DFT results

1. B2 RuV: PET-OMat-S (machine-learned potential) atomic volume 13.6 Å³/atom; vs measured: volume 13.37 Å³/atom (diffraction)
2. Al$_{2}$InSb$_{3}$ (I$\bar{4}$m2, #119): PBEsol atomic volume 31.0 Å³/atom